Simulation summary

* NbWB4 (P6/mmm, #191): r2SCAN volume 9.0 Å³/atom
* HgWO4 (C2/c, #15): r2SCAN+rVV10 volume 13.3 Å³/atom; vs lab value: volume = 13.47 Å³/atom (295 K, diffraction)
* Cu2MoSe4 (I-42m): r2SCAN mean electron mass 1.98 m_e
* CsTa(PO4)2 (P2_1/m, #11), gap: G0W0: the Bethe-Salpeter equation (on r2SCAN's bands) binding energy of the lowest singlet exciton by the Bethe-Salpeter equation 1.315 eV, height of the first bright exciton above the lowest singlet 42 meV, separation of the lowest singlet from the first that isn't dark 42 meV, total oscillator strength of the first bright exciton 0.23 per nm³, best-polarised oscillator strength of the first bright exciton 0.7 per nm³, height of the lowest singlet exciton above the lowest triplet 272.9 meV